We ran HSE06 hybrid DFT on Ba6F11Li2N (P-3m1) and found that its calculated least direct gap is 2.80 eV and its calculated band gap with spin-orbit coupling is 2.74 eV.

We ran HSE06 hybrid DFT on RuSn (P213) and found that its calculated least direct gap is 0.54 eV and its calculated band gap with spin-orbit coupling is 0.34 eV.

When Ag6Al5BO24Si6 (P1) is calculated with HSE06 hybrid DFT, the calculated least direct gap is 3.96 eV, the calculated band gap with spin-orbit coupling is 3.92 eV, the density is 3.05 g/cm³ and the energy above competing phases is 35 meV/atom.

Experiment gives Al2O3 (Pna21) a density of 3.72 g/cm³ (κ). Experiment gives Al2O3 (corundum (alpha), R-3c) an optical gap of 8.8 eV (300 K, optical spectroscopy). When Al2O3 (Pna21) is calculated with HSE06 hybrid DFT, the calculated least direct gap is 7.04 eV, the density is 3.78 g/cm³ and the energy above competing phases is 25 meV/atom.